Within LAK, LaSn2BiO6 (R-3) is found to have a calculated band gap of 1.49 eV.
Measurements on Sc2S3 (Fddd) at ambient pressure find a band gap of 2.53 eV (powder, diffuse reflection spectroscopy). Within DD-r²SCANH, orthorhombic discandium trisulfide (Fddd) (1.5 GPa) is found to have a calculated band gap of 2.14 eV.